Q: What does DFT-PBE give for MnFeNi₆ (P4/mmm, No. 123)?
A: The net magnetization is 1.24 μB/atom.

In experiments on CoPt (P4/mmm), the net moment is 1.2 μB/atom.
Q: What does WC give for L10 CoPt (P4/mmm, No. 123)?
A: The net magnetization is 1.13 μB/atom.

Q: What does DFT (LDA) give for a sheet of MnPSe3 (C2/m) (2 layers) (remark: not the ground state)?
A: The net magnetization is 0.98 μB/atom.

Task: estimate the DFT-PBEsol result for the (110) face of Heusler MnNi₂Sb (Fm3̄m, No. 225) (8.4 Å thick).
Answer: net magnetization 1.02 μB/atom

Task: estimate the DFT-PBEsol result for YMn₆Sn₅Ge (P6̄m2, No. 187).
Answer: net magnetization 0.97 μB/atom

Q: What does DFT (LDA) give for a (101̄0)-cut slab of TiCrSb₂ (about 14 Å thick, with arsenic in place of the outermost antimony)?
A: The net magnetization is 0.58 μB/atom.

Task: estimate the LAK result for V2TaNbO8 (Imm2).
Answer: net magnetization 0.33 μB/atom

Q: What does DFT-PBEsol give for SrPbNiWO₆ (F4̄3m, No. 216)?
A: The net magnetization is 0.20 μB/atom.